Calculated properties

## D022-Ga3Ti (space group #139)
DFT (LDA) results
density of electronic states g(E) within roughly 0.2 eV on either side of the Fermi level: 0.365 states/eV per atom
mean magnitude of the group velocity on the Fermi surface: 5.454 10⁵ m/s

## intermetallic PtNiCu2Al4 (space group #25)
DFT-PBE results
computed E_gap: 0.00 eV

## barium zirconium tin oxide Ba3ZrSn2O9 (space group #123), on the lattice of Ba3ZrTi2O9
DFT (r2SCAN) results
computed E_gap: 3.25 eV

## bismuth iron aluminum oxide Bi2FeAlO6 (space group #146), +1% biaxial strain in the (0001) plane
DFT (r2SCAN) results
remark: not the ground state; doubtful: two programs disagree under PBEsol
harmonic average of the effective mass of holes over crystal directions: 2.187 m0

## GeIn2S (space group #160)
DFT-PBE results
density of electronic states g(E) within roughly 0.2 eV on either side of the Fermi level: 0.224 states/eV per atom
mean magnitude of the group velocity on the Fermi surface: 3.739 10⁵ m/s

## intermetallic AgIn3 (space group #194)
DFT-PBEsol results
E_form: 0.10 eV per atom

## Mo2SeTe3 (space group P3m1), +1.5% biaxial strain in the (0001) plane
DFT (LDA) results
harmonic average of the effective mass of holes over crystal directions: 1.373 m0

## CrFeRh2 (space group I4/mmm)
DFT (r2SCAN) results
computed E_gap: 0.00 eV

## TiSi2C3 (space group P3m1)
PET-MAD-S 1.6 (machine-learned potential) results
lowest zone-center optical phonon frequency (negative if imaginary): 92.70 cm-1

## KSn2Cl5 (space group I4/mcm), at 4 GPa
DFT (LDA) results
electron band mass: 0.39 m0

## SSeZr, ultrathin sheet, +1% biaxial strain in its plane
DFT-PBEsol results
remark: doubtful
valence band maximum below the vacuum level: 5.83 eV

## indium gallium arsenide In3GaAs4 (space group #160), -0.8% biaxial strain in the (0001) plane
hybrid DFT (HSE06) results
computed E_gap: 0.37 eV
observed: unstrained In0.75Ga0.25As (alloy, F-43m): band gap = 0.57 eV (12 K, band-to-band photoluminescence peak)

## intermetallic Cu5Zn (space group #164), -2.4% biaxial strain in the (11-20) plane
DFT-PBEsol results
a-axis length: 2.524 angstrom
length of lattice vector c: 12.15 angstrom
crystal density: 9.264 g/cc
mean nearest-neighbour (NN) spacing: 2.474 angstrom
shortest Zn–X distance (X in the first shell): 2.521 angstrom
distance from zinc to the furthest atom in its first coordination sphere: 2.621 angstrom

## Cd2GeO4Zn (space group #38), at 6 GPa
HSE06@PBE results
computed direct band gap: 3.617 eV

## cubic double perovskite Ba2BiO6Ta
revTPSS results
remark: doubtful: it includes the strain energy of another functional's geometry
E_form: -2.57 eV per atom

## titanium zirconium nitride TiZrN2 (space group #187), on the lattice of HfZrN2
DFT (r2SCAN) results
density of electronic states g(E) within roughly 0.2 eV on either side of the Fermi level: 0.564 states/eV per atom
mean magnitude of the group velocity on the Fermi surface: 2.786 10⁵ m/s
DOS spin polarization near E_F: 24.94 %
largest single-site spin moment (m_max): 0.596 μ_B